AgCuMgSe4Si (I-4, tetragonal) by optPBE-vdW → ΔH_f -0.5 eV atom⁻¹
LaMn2Si2N (Cmmm) by DFT-PBEsol → ΔH_f -0.7 eV atom⁻¹
orthorhombic BeSiN2 (Pna21), -0.5% biaxial strain in the (010) plane by DFT-HSE06 → cell length a 4.937 Å, unit cell dimension b 5.741 Å, cell length c 4.636 Å, mass per unit volume 3.291 g/cm³, average nearest-neighbor distance 1.736 Å, shortest Si–neighbor distance in the first coordination shell 1.727 Å; vs measured: BeSiN2 (Pna21): a = 2.869, c = 4.668 Å (mean value; basic cell, superstructure ignored, on the paper's own axes); unstrained BeSiN2 (Pna21): density 3.24 g/cm³ (298 K, X-ray)
C2InMo3 (P63/mmc, hexagonal) by PET-OMat-S (machine-learned potential) → V/N 13 Å^3/atom
C4H12F4O2Se2Sn2 (P-1, triclinic), +2.4% strain along [100], no Poisson relaxation by HSE06+D3 → average nearest-neighbor distance 1.408 Å, shortest O–neighbor distance in the first coordination shell 1.713 Å, maximum distance from O to its first-shell neighbors 1.713 Å
Co9Ga2Zn (P4/mmm, tetragonal), -3% equibiaxial strain in (001) by DFT-PBEsol → V/N 11 Å^3/atom
FeTa (Pm-3m, cubic), FM configuration by DFT-PBEsol → calculated bandgap 0.0 eV
CoPtNi2Si4 (I4mm), -2.4% biaxial strain in the (001) plane by mTASK → mean density of states in a window of roughly ±0.2 eV centred on E_F 0.251 states/eV per atom
AlFe2GaRh2Ti2 (P-4m2, tetragonal) by PET-OMat-S (machine-learned potential) → V/N 13 Å^3/atom
CH4As2Te (P21/c, monoclinic) by HSE06+D3(BJ) → conduction-band effective mass 0.87 mₑ
In3Pd2PtTa3 (P-62m, hexagonal) by r2SCAN+rVV10 → ΔH_f -0.2 eV atom⁻¹
B2 NiAl (Pm-3m) by EAM (force field) → compression modulus 100 GPa; vs measured: bulk modulus 158 GPa
Br5MnMo (C2/c, monoclinic) by DFT-r2SCAN → ΔH_f -1.0 eV atom⁻¹
AsIn4NSb2 (P3m1, trigonal) by PET-OMat-S (machine-learned potential) (remark: without LO-TO splitting) → maximum zone-center phonon frequency (no LO-TO splitting) 459 cm⁻¹
niobium dioxide (Fm-3m, cubic) by MACE-MPA-0 (machine-learned potential) → Debye temperature from elastic wave velocities 472.3 K; vs measured: NbO2 (low-temperature phase (distorted rutile), I41/a): Debye temperature 596 K (from elastic constants)
Sc5In4Tl (P4/mmm) by PET-OMAD-S (machine-learned potential) → lowest zone-center optical phonon frequency (negative if imaginary) 40.10 cm⁻¹